First-principles data

r2SCAN gives PrHgTl (P63/mmc) an average volume per atom of 27 Å3/atom.
r2SCAN+rVV10 gives Bi<sub>5</sub>Cu<sub>4</sub>S<sub>10</sub> (C2/m, monoclinic) an average volume per atom of 22 Å3/atom. When it is measured, the volume is 22.17 Å³/atom (diffraction).
r2SCAN predicts that YGa (Cmcm, orthorhombic) has an average volume per atom of 24 Å3/atom. Measurements on it find a volume of 23.79 Å³/atom (diffraction).
HSE06+D3 predicts that As<sub>4</sub>Se<sub>3</sub> (tetraarsenic triselenide) (Pnma, orthorhombic) has an average volume per atom of 26 Å3/atom.